When ScAuHg (P4/mmm) is calculated with DFT (PBEsol), the density of states within about 0.2 eV of the Fermi energy is 0.479 states/eV per atom, the isotropic shear modulus μ (Hill approximation) is 33.03 GPa, the VRH-averaged elastic modulus E is 89.95 GPa, the elastic constant C11 is 125.3 GPa, the elastic constant C12 is 104.6 GPa and the elastic constant C13 is 88.88 GPa.

When IrCo5Ag2 (Amm2) (-1% uniaxial strain along [001]) is calculated with r2SCAN meta-GGA, the density of states within about 0.2 eV of the Fermi energy is 0.697 states/eV per atom, the spin polarization near E_F is -63.50 %, the largest atomic spin magnetic moment is 2.098 Bohr magnetons, the strain energy per atom is 0.588 meV/atom and the uniaxial stress (+ tensile, − compressive) is -1.389 GPa.

We ran HSE06 hybrid DFT on K2NiF4-type Ba2ZrO4 (+4.5% shear strain between [001] and [100]) (remark: doubtful: two programs disagree under PBEsol) and found that its smallest first-neighbour distance of barium is 2.625 Å.

When C18H10Cl2N2O4 (P2_1/c) (at 6 GPa) is calculated with r2SCAN+rVV10, the cell volume per atom is 8.3 Å³ per atom. As measured, C18H10Cl2N2O4 (P21/c) at ambient pressure has a volume of 10.73 Å³/atom (305 K, diffraction).

When Fe2Au6Cu (C2/m) is calculated with PBEsol+DMFT, the highest long-lived on-site d-electron moment in the paramagnetic (PM) phase is 2.717 Bohr magnetons and the max. instantaneous d moment is 2.833 Bohr magnetons.

When Au5Zn3 (P4/mmm) (at 5 GPa) is calculated with r2SCAN meta-GGA, the lattice parameter along the a axis is 3.194 Å, the c is 12.23 Å, the volumetric mass density is 15.72 g cm⁻³, the mean NN distance is 2.667 Å, the smallest first-neighbour distance of gold is 2.651 Å and the longest Au–X distance (X = first-shell neighbor) is 3.219 Å.

When Cs3Tl2GaO6 (C2/m) (-0.75% biaxial strain in the (010) plane) is calculated with r2SCAN meta-GGA, the cell volume per atom is 17.0 Å³ per atom.

When Fe2MnB2 (P4/mbm) is calculated with DFT-LDA, the calculated band gap E_g is 0.00 eV.

We ran r2SCAN meta-GGA on CoCu2Ni2 (I4mm) and found that its net magnetic moment μ is 0.54 μB per atom.

We ran BEEF-vdW on In3B2As4Sb (Cm) and found that its calculated band gap E_g is 0.00 eV.

When PdTeSe (P-3m1) is calculated with r2SCAN+D3(BJ), the density of states within about 0.4 eV of the Fermi energy is 0.430 states/eV per atom, the isotropic shear modulus μ (Hill approximation) is 21.31 GPa, the VRH-averaged elastic modulus E is 57.86 GPa, the elastic constant C11 is 134.8 GPa, the elastic constant C12 is 57.76 GPa and the elastic constant C13 is 46.14 GPa.

We ran r2SCAN meta-GGA on Sc4O (Cmce) (+2.4% shear strain between [001] and [010]) and found that its density of states within about 0.2 eV of the Fermi energy is 1.576 states/eV per atom, its strain energy per atom is 1.220 meV/atom and its tangential stress is 0.883 GPa.

We ran r2SCAN meta-GGA on PdAu2In4 (R-3m) and found that its lattice parameter along the a axis is 4.337 Å, its c is 28.81 Å, its volumetric mass density is 10.19 g cm⁻³ and its mean NN distance is 2.763 Å.

We ran SOGGA on In5N2As2Sb (R3m) (+2% uniaxial strain along [0001]) and found that its strain energy per atom is 2.944 meV/atom and its uniaxial stress (+ tensile, − compressive) is 2.137 GPa.

We ran rVV10 on C20H14N2 (P-1) (remark: doubtful: the cell isn't fully relaxed) and found that its cell volume per atom is 8.9 Å³ per atom. Measurements on it find a volume of 9.28 Å³/atom (296 K, diffraction).

We ran r2SCAN meta-GGA on Zr6CrAs2 (P-62m) (at 15 GPa) and found that its volume change is -9.478 %.